{"formula": "rhombohedral BiAlO3", "sg": "R3c", "case": "-2% biaxial strain in the (0001) plane", "xc": "DFT (PBEsol)", "cell parameter a [Å]": 5.253, "unit-cell parameter c [Å]": 13.36, "mass density [g/cm3]": 8.863, "mean distance to the closest neighbouring atom [Å]": 1.960, "shortest center-to-vertex distance in the O coordination polyhedron [Å]": 1.861, "longest center-to-vertex distance in the O coordination polyhedron [Å]": 1.933, "experimental value": "unstrained BiAlO3 (R3c): a = 5.375, c = 13.391 Å (powder); unstrained BiAlO3 (perovskite, R3c): density = 8.201 g/cm³ (from unit-cell volume)"}